DFT results

[DFT (r2SCAN)] WB2 (#166): mean atomic volume = 9.1 Å³ per atom [measured: WB2 (P6/mmm): volume = 8.03 Å³/atom (diffraction)]
[G₀W₀@r²SCAN (with r²SCAN's spin-orbit coupling added)] ZrS2 (P-3m1): calculated min. direct gap (G0W0, incl. SOC) = 2.55 eV, calculated difference between the direct and fundamental band gaps (G0W0+SOC) = 0.79 eV
[Boltzmann equation in r²SCAN+rVV10] Cs2TlInSb2 (P-1), temperature: 300: r²SCAN+rVV10 κl,avg at room temperature = 0.58 W/m-K, lattice thermal conductivity along the least conductive direction at room temperature (BTE, r2SCAN) = 0.50 W/m-K, κph anisotropy ratio (max/min, 300 K, r2SCAN-BTE) = 1.36, mean relative phonon linewidth at room temperature (BTE, r2SCAN) = 2.93 %, wave-like tunneling fraction of the lattice thermal conductivity at room temperature from the Boltzmann transport equation with r2SCAN = 13.76 %
[strained cells' levels (r²SCAN, without spin-orbit coupling)] AcP (Fm-3m), temperature: 600, bands: hse06, carriers: electrons, doping: 19: conduction-band deformation potential = 5.4 eV